Computed values

DFT-r2SCAN predicts that ordered ScP0.5As0.5 (space group No. 194) has a volume of 19.9 Å³/atom.
PET-MAD-S 1.6 (machine-learned potential) predicts that Ba2Cu4Sn3Bi (space group No. 115) ((100) in-plane biaxial strain of -1%) has a volume of 23.9 Å³/atom.
DFT-r2SCAN gives Pt4Ag3 (space group I4/mmm) a volume of 16.0 Å³/atom.
DFT-PBEsol gives Ta5MoSi8 (space group No. 38) a volume of 14.7 Å³/atom.
PET-MAD-S 1.6 (machine-learned potential) predicts that BaSrNiSbO6 (space group F-43m) (+1% biaxial strain in the (001) plane) has a volume of 12.7 Å³/atom.
SOGGA predicts that HfRh (space group No. 51) has a volume of 16.7 Å³/atom. As measured, HfRh (Pm-3m) has a volume of 16.80 Å³/atom (diffraction).
rev-vdW-DF2 predicts that ordered Cd0.375Hg0.625O (space group No. 1) (at 8 GPa) has a volume of 13.8 Å³/atom.
DFT-r2SCAN gives SnCdTeSe (space group No. 123) (at 1 GPa) a volume of 27.1 Å³/atom.
HSEsol gives SrZn2O3 (space group No. 71) a volume of 12.0 Å³/atom.
rev-vdW-DF2 predicts that Ta2WNbSe8 (space group No. 187) has a volume of 21.8 Å³/atom.
DFT-PBEsol predicts that double perovskite Cs2NaSmCl6 (at 6 GPa) has a volume of 25.9 Å³/atom.
vdW-DF-cx gives ordered RbMg0.5Hg0.5F3 (space group No. 225) a volume of 16.1 Å³/atom.
PET-OMat-S (machine-learned potential) gives shandite-type Co3Sn2S2 ((10-10) in-plane biaxial strain of -1.5%) a volume of 15.5 Å³/atom. Measurements on unstrained Co3Sn2S2 (R-3m) find a volume of 15.54 Å³/atom (diffraction).
DFT-PBEsol predicts that Sc4RhCu2Sn (space group No. 166) has a volume of 17.8 Å³/atom.
DFT-PBEsol predicts that MgCo6GaC2 (space group No. 225) (AFM stacking of FM (111) layers) has a volume of 10.2 Å³/atom.
DFT-HSE06 gives MgAl2Se2Te2 (space group C2) a volume of 29.1 Å³/atom.
DFT-PBEsol predicts that Ta4VFe (space group No. 12) has a volume of 15.5 Å³/atom.
DFT-r2SCAN predicts that RbLiAgF6 (space group No. 163) has a volume of 16.4 Å³/atom.
MACE-MPA-0 (machine-learned potential) gives Y5Cu4Ga (space group No. 123) (at 1 GPa) a volume of 21.4 Å³/atom.
PET-OMat-S (machine-learned potential) gives NiAu2CuIn2 (space group P3m1) a volume of 17.1 Å³/atom.
rev-vdW-DF2 gives ordered HfS0.5Se1.25Te0.25 (space group No. 156) a volume of 24.6 Å³/atom.
MS0 gives MgAg2SiS2Se2 (space group No. 5) a volume of 23.3 Å³/atom.
AM05 gives BaAl2In2O7 (space group No. 176) (at 4.5 GPa) a volume of 13.6 Å³/atom.
DFT-r2SCAN gives Ti2CoAl5 (space group No. 123) (remark: doubtful) a volume of 14.7 Å³/atom.
DFT-PBEsol gives HfMoSn2S8 (space group No. 12) ((001) in-plane biaxial strain of +0.8%) a volume of 22.5 Å³/atom.
AM05 gives InIrLi2 (space group No. 139) a volume of 15.0 Å³/atom. Measurements on InIrLi2 (Fm-3m) find a volume of 17.01 Å³/atom (diffraction).
HISS predicts that Cu9Zn2Ge (space group P4/mmm) has a volume of 12.5 Å³/atom.
r2SCAN+D3(BJ) predicts that ZrTa2VS8 (space group No. 10) has a volume of 20.0 Å³/atom.
r2SCAN+D3(BJ) gives ferrocene (C10H10Fe) (space group No. 14) (at 1 GPa) a volume of 8.2 Å³/atom.
MACE-MPA-0 (machine-learned potential) gives Zr5CdPb3 (space group No. 193) a volume of 23.1 Å³/atom.
SevenNet-0 (machine-learned potential) gives KSbF6 (space group Fm-3m) a volume of 23.7 Å³/atom.
PET-OMat-S (machine-learned potential) gives NbW2Ge2Si4 (space group No. 42) (uniaxially strained by -1.5% along [010]) a volume of 14.5 Å³/atom.